DFT results

1. cubic BaSnO3: GGA-PBEsol bulk modulus B0 150 GPa [measured: bulk modulus 145.8 GPa (polycrystal, 95% dense, ultrasonic pulse-echo)]
2. AlB3P4 in Amm2: HSE06@PBE calculated Eg^dir 1.296 eV